DFT results

MgMoN₂ (space group P6₃/mmc) was studied in DD-RSH-CAM, where its theoretical widest DOS gap near the Fermi level E_F equals 1.263 eV and its theoretical HOMO-LUMO gap equals 1.263 eV. HfSeTe (space group Cm) was studied in r2SCAN+D3(BJ), where its lattice constant a equals 33.45 angstrom, its length of lattice vector b equals 3.865 angstrom, its lattice parameter c equals 6.568 angstrom, its density ρ equals 7.531 g/cm³, its average nearest-neighbor distance equals 2.731 angstrom and its ∠(a, c) of the conventional cell equals 90.51 °. Within DFT-PBEsol, Ru₃Co₂Ni₂ (space group Cm) is found to have a magnetic moment of 0.2 Bohr magnetons per atom. A neutral magnesium antisite on the palladium site (MgPd) (site 5 of 5) in Mg₃Pd₁₂Al (space group P4/mmm) (32-atom cell, from the pure elements) was studied in r2SCAN+rVV10, where its E_f equals -1.0 eV. Within DFT-PBEsol, Ga substituting for V in tetragonal LaVO4 (space group I41/amd) (1 in 6) is found to have an energy of substitution of 7.7 eV. Within HISS, Hf₄Ni₇PdSn₄ (space group P4̄3m) is found to have a DOS within ~0.4 eV of E_F of 0.269 states/eV per atom and a mixing energy relative to HfPd₂Sn and HfNi₂Sn in the Fm3̄m structure of 12.26 meV/atom. Cl substituting for Se in PtBi2Se (space group R-3m) (1 in 7) was studied in DFT-r2SCAN, where its lattice constant a equals 4.023 angstrom, its lattice parameter c equals 21.85 angstrom, its mean distance between the dopant and its 6 nearest neighbours equals 3.196 angstrom and its relative change in volume per atom equals 0.464 %. The (100) surface of Pt4Ag (space group I4/m) (9.4 Å film) was studied in DFT-HSE06, where its DOS within ~0.2 eV of E_F equals 0.839 states/eV per atom. Within DFT (LDA), a neutral cobalt antisite on the aluminum site (CoAl) (next to 6 Al, 3 Co and 3 Cu) in IrCoCu₂Al₆ (space group P3m1) (40-atom cell) is found to have a DOS within ~0.4 eV of E_F of 0.381 states/eV per atom, a DOS spin polarization near E_F of -17.73 % and a maximum spin magnetic moment on a single atom of 1.517 μ_B. Within DFT-r2SCAN, a neutral chlorine vacancy defect (VCl) (site 1 of 2) in Na₂LiTlCl₆ (space group R3) (40-atom cell) is found to have a mean outward displacement of first-shell atoms from the defect site of 0.259 angstrom and a maximum host-atom displacement Δr_max of 0.469 angstrom. Within HSEsol, the (112̄0) face of Mo₂CoNi₂Si₄ (space group P3̄m1) (7.5 Å film) (remark: doubtful: it includes the strain energy of another functional's geometry) is found to have an E_surf of 2.2 J/m2. Within DFT-r2SCAN, C49-TiSi₂ is found to have a lattice constant a of 3.530 angstrom, a length of lattice vector b of 13.50 angstrom and a lattice parameter c of 3.565 angstrom. When TiSi2 (Cmcm) is measured, a = 3.55, b = 13.49, c = 3.55 Å (film, X-ray diffraction, on the paper's own axes). Within MS-B86bl, the (001) face of Hf₂CrN₃ (space group I4/mmm) (13.1 Å film) (remark: doubtful: it includes the strain energy of another functional's geometry) is found to have an E_surf of 0.9 J/m2. Within BEEF-vdW, a neutral platinum vacancy defect (VPt) (5-fold site) in BaPt₂Ga₂ (space group P4/nmm) (30-atom cell) is found to have a DOS within ~0.4 eV of E_F of 0.523 states/eV per atom. The (110) face of Ti₄MoNi (space group P4/mmm) (8.7 Å film) was studied in EAM (force field), where its E_surf equals 1.6 J/m2. Within SevenNet-l3i5 (machine-learned potential), the (100) face of CaCo₂P₂ (space group P4/nmm) (3.8 Å film) is found to have an E_surf of 1.1 J/m2.